Compound; Space group; System; Method; Remark; Result; observed
B1 GaSb; -; -; PBE+D3(BJ); -; "density of states within about 0.2 eV of the Fermi level 0.565 states/eV per atom; mean Fermi velocity 11.65 10⁵ m/s; energy relative to the P4/mmm structure -99.53 meV/atom"; -
PdSn4; Ccce; -; r2SCAN; -; calculated band gap 0.00 eV; -
γ-HMnO2; P21/c; -; r2SCAN; not the ground state; magnetic moment 1.00 μB per atom; -
B3 AlP; -; under biaxial strain of +1.6% in the (001) plane; HSE06; -; calculated band gap 2.18 eV; unstrained AlP (F-43m): band gap 2.45 eV (300 K, indirect absorption edge)
Y2Ca2CSb2; P-6m2, No. 187; in the Ca2Y2CAs2 lattice; PBEsol; doubtful; density of states within about 0.2 eV of the Fermi level 0.126 states/eV per atom; -
W3TaN4; Amm2, No. 38; under biaxial strain of +1% in the (001) plane; PBE; -; volume 10.7 Å³ per atom; -
ordered AlP0.5As0.25Sb0.25; Pmm2, No. 25; under biaxial strain of -2% in the (010) plane; GFN1-xTB (tight binding); -; "energy relative to the unstrained cell 7.231 meV/atom; mean in-plane stress, positive in tension -2.602 GPa"; -
Al4AsSb3; R3m; +2% biaxial strain in the (0001) plane; PET-OMat-S+D3(BJ) (machine-learned potential); -; "energy relative to the unstrained cell 8.113 meV/atom; mean in-plane stress, positive in tension 2.275 GPa"; -
Sc2Ni2N3Br3; P-6m2; on the lattice of Sc2Ni2N3Cl3; LDA; -; magnetic moment 0.16 μB per atom; -
fluorite-type PbF2; -; -; PBEsol; -; lowest optical phonon at the zone centre (negative if imaginary) 104.5 cm⁻¹; -
B1-MoN; -; -; r2SCAN; -; volume 10.1 Å³ per atom; MoN (P63mc): volume 10.01 Å³/atom (diffraction)
B4NAs3; Pmm2, No. 25; -; PBE+D3; doubtful: it includes the strain energy of another functional's geometry; formation energy 0.03 eV per atom; -
Ru3Nb2; R-3m, No. 166; -; PET-OMat-S (machine-learned potential); -; formation energy 0.13 eV per atom; -
Al2NP; P3m1, No. 156; in the Ga2NP lattice; PBE; -; "mean distance to the nearest neighbour 2.069 Å; mean distance from the Al site to its first shell of neighbours 2.140 Å"; -
PtFe; Pm-3m, No. 221; -; PBEsol; not the ground state; volume 13.8 Å³ per atom; PtFe (P4/mmm): volume 13.80 Å³/atom (diffraction)
CuAu2Co; C2/m, No. 12; at p = 3 GPa; PET-OMat-S (machine-learned potential); -; volume 14.7 Å³ per atom; -
Fe2BaPAs; I4mm, No. 107; under biaxial strain of -3% in the (110) plane; SCAN; -; "density of states within about 0.2 eV of the Fermi level 0.524 states/eV per atom; energy relative to the unstrained cell 22.30 meV/atom; mean in-plane stress, positive in tension -6.662 GPa"; -
InGaAl2N4; P-42m; -; PBEsol; -; "density 5.169 g/cm³; mean distance to the nearest neighbour 1.945 Å; lattice constant a 4.562 Å; lattice constant c 4.546 Å; mean distance from the In site to its 4 nearest neighbours 2.113 Å"; -
ordered PbZr0.5Ti0.5O3; P4mm, No. 99; -; HSEsol; -; calculated band gap 3.08 eV; -
Co4WNb; F-43m, No. 216; uniaxial strain ε = +1.5% along [001]; PBEsol; doubtful; magnetic moment 0.15 μB per atom; -
ordered BaZr0.5Ti0.5O3; Amm2, No. 38; under biaxial strain of -3% in the (001) plane; PBEsol; -; "longest distance from Ba to its first shell of neighbours 3.198 Å; strain normal to the (001) plane 2.287 %"; -
MgCa2SrGe2; Pmn2_1, No. 31; -; vdW-DF-cx; doubtful: it includes the strain energy of another functional's geometry; formation energy -0.53 eV per atom; -
HfNiSi; F-43m; -3% biaxial strain in the (001) plane; PBE; -; calculated smallest direct gap 1.001 eV; -
ordered CdS0.4Se0.2Te0.4; R3m, No. 160; -; PET-MAD-S 1.6 (machine-learned potential); -; lowest optical phonon at the zone centre (negative if imaginary) 23.06 cm⁻¹; -
H2SeO3; P1, No. 1; at p = 2 GPa; GLLB-SC; -; electron effective mass 1.18 electron masses; -
Al5Cu3Co2; P4/mmm, No. 123; -; SevenNet-l3i5 (machine-learned potential); -; formation energy -0.39 eV per atom; -
ordered Na1.5Li0.5ZnS2; Imm2, No. 44; -; LAK; -; electron effective mass 0.28 electron masses; -
BaCa3O; Pm-3m, No. 221; -; PBE+D3; -; lowest optical phonon at the zone centre (negative if imaginary) -141.4 cm⁻¹; -
CuO; P4_2/mmc, No. 131; at p = 6 GPa; PBE; -; "density of states within about 0.2 eV of the Fermi level 0.555 states/eV per atom; mean Fermi velocity 2.993 10⁵ m/s"; -
InGaAl2Se6; Cm; -; PBE; doubtful; hole mass (harmonic mean over directions) 0.689 m_e; -
HfReS2Se2; -; sheet; PBE; doubtful; work function 5.75 eV; -
SnSi5; P3m1, No. 156; -; GFN1-xTB (tight binding); without LO-TO splitting; highest zone-center phonon 466 cm⁻¹; -